Within PBE, Zn2HfZrO6 (space group Fm-3m) (remark: without LO-TO splitting) is found to have a top optical phonon of 886 cm-1.
TiGe (space group Fm-3m, No. 225) (in the unit cell of ZrGe) was studied in PBEsol, where its density of states within about 0.2 eV of the Fermi level equals 0.361 states/eV per atom and its mean Fermi velocity equals 3.300 10⁵ m/s.
SiC (space group P3m1) (+3% uniaxial strain along [0001]) was studied in PET-OMat-S (machine-learned potential), where its energy relative to the unstrained cell equals 14.45 meV/atom and its uniaxial stress, positive in tension equals 14.44 GPa.
In the lab, LaFeO3 (orthorhombic perovskite, Pnma) shows an ordered moment of 4.6 μB (for Fe). rhombohedral LaFeO3 (ferromagnetic) was studied in SCAN, where its density of states within about 0.2 eV of the Fermi level equals 0.251 states/eV per atom, its spin polarisation near the Fermi level equals -16.00 % and its largest spin moment on one atom equals 4.049 μB.
VNbS4 (space group P-6m2, No. 187) was studied in PBE+D3(BJ), where its energy of formation equals -1.06 eV/atom.
Within PBEsol, ordered Cd0.5Mg0.5S (space group P3m1, No. 156) is found to have an energy of formation of -1.01 eV/atom.
Measurements on unstrained Li2S (Fm-3m) find a highest zone-centre phonon of 373 cm⁻¹ (powder, Raman spectroscopy). Within PBEsol, antifluorite Li2S (space group Fm-3m, No. 225) (+2% biaxial strain parallel to (001), zero out-of-plane strain) (remark: without LO-TO splitting) is found to have a top optical phonon of 379 cm-1.
FeNiO2 (space group P3m1) was studied in revPBE, where its net moment equals 1.50 μB/atom.
Cu3SSe2 (space group Cmcm, No. 63) was studied in PBE, where its elastic Debye temperature equals 249.3 K.
β-AgBiSe2 (+2.4% uniaxial deformation along [11-20]) was studied in PBEsol, where its mean transverse strain equals -0.917 %.
Within PBE, Hf3MoN2 (space group Amm2) (+2.4% uniaxial strain along [001]) is found to have a density of states within about 0.2 eV of the Fermi level of 0.530 states/eV per atom, an energy relative to the unstrained cell of 8.297 meV/atom and a uniaxial stress, positive in tension of 7.582 GPa.
Experiment gives ZnS (4-layer polytype, P63mc) a volume of 19.81 Å³/atom (diffraction). Within CHGNet 0.3.0 (machine-learned potential), NaCl-type ZnS is found to have a volume of 16.7 Å³/atom.
La2ScAlO6 (space group P4/mmm) was studied in LDA, where its mean electron mass equals 0.56 m_e.
ordered Sr0.5Ca0.5TaO3 (space group Imm2, No. 44) was studied in PBEsol, where its density of states within about 0.2 eV of the Fermi level equals 0.272 states/eV per atom.
CsAlF4 (space group I-4m2, No. 119) was studied in PBEsol, where its shear modulus (Hill average) equals 6.66 GPa, its Young's modulus (Hill average) equals 17.65 GPa, its elastic constant C11 equals 29.79 GPa, its elastic constant C12 equals 12.08 GPa, its elastic constant C13 equals 11.59 GPa and its elastic constant C33 equals 23.04 GPa.
ordered SrHf0.5Zr0.5O3 (space group Fm-3m, No. 225) (at 3 gigapascals) was studied in LDA (remark: doubtful), where its hole mass (harmonic mean over directions) equals 1.184 m_e.
ordered Ti0.5Zr0.5C (space group P4/mmm, No. 123) was studied in r²SCAN, where its volume equals 11.7 Å³/atom.
Hf3Ti2N5 (space group R-3m) (-0.8% biaxial strain in the (0001) plane) was studied in MACE-MPA-0 (machine-learned potential), where its energy relative to the unstrained cell equals 2.030 meV/atom and its mean in-plane stress, positive in tension equals -3.751 GPa.
ordered Pd2Ge0.5Si0.5 (space group P-6, No. 174) was studied in PBE, where its density of states within about 0.4 eV of the Fermi level equals 0.211 states/eV per atom.
Bi2Ru2O7 pyrochlore ((110) in-plane biaxial strain of -0.5%) was studied in r²SCAN, where its energy relative to the unstrained cell equals 0.786 meV/atom and its mean in-plane stress, positive in tension equals -1.880 GPa.
Within PBEsol, Ga2AlAs3 (space group P3m1, No. 156) (+2% [11-20] uniaxial strain, lateral dimensions fixed) (remark: without LO-TO splitting) is found to have a top optical phonon of 357 cm-1.
Within rVV10, In2AlN2As (space group Pm, No. 6) is found to have a calculated band gap of 0.00 eV.
InAlPAs (space group P3m1) was studied in SevenNet-0 (machine-learned potential), where its energy of formation equals -0.37 eV/atom.
WTiRu2O8 (space group P2/m, No. 10) was studied in PET-MAD-S 1.6 (machine-learned potential) (remark: without LO-TO splitting), where its top optical phonon equals 732 cm-1.